r2SCAN+rVV10 gives Ac₂Au₃Pd₇ (R3m) (spin-paired calculation) a volume per atom of 19.0 Å^3/atom. r²SCAN gives Be₂CoFe₃ (Fmm2) a volume per atom of 10.0 Å^3/atom. r²SCAN gives AuCs₅Sn₄ (P2₁) a volume per atom of 47.2 Å^3/atom. Experiment gives Ag5Ba2LaS6 (C2/m) a volume of 23.47 Å³/atom (diffraction). GGA-PBE predicts that Ag5Ba2LaS6 (C2/m) has a volume per atom of 24.3 Å^3/atom. Experimentally, RbFeO2 (Pbca) has a volume of 16.86 Å³/atom (298 K, diffraction). r2SCAN+U predicts that rubidium ferrite (I4̄2d) has a volume per atom of 16.9 Å^3/atom. r²SCAN gives Ba₃Fe₂O₉Ti (P6₃mc) a volume per atom of 12.9 Å^3/atom. When Cu2Y (Imma) is measured, the volume is 18.07 Å³/atom (diffraction). r²SCAN gives Cu₂Y (Fmmm) (spin-paired calculation) a volume per atom of 17.9 Å^3/atom. Experimentally, CeB6 (Pm-3m) has a volume of 10.16 Å³/atom (338 K, diffraction). GGA-PBE predicts that CeB6 (Pm-3m) has a volume per atom of 10.0 Å^3/atom.